Benchmark for C6H8O5 (P2/c)

Volume. In the lab it is 8.54 Å³/atom (203 K, diffraction). Calculations give 8 Å³/atom with r2SCAN+rVV10, 8.282 Å³/atom with rVV10, 8.112 Å³/atom with r2SCAN+D3(BJ) and 8.249 Å³/atom with HSE06+D3.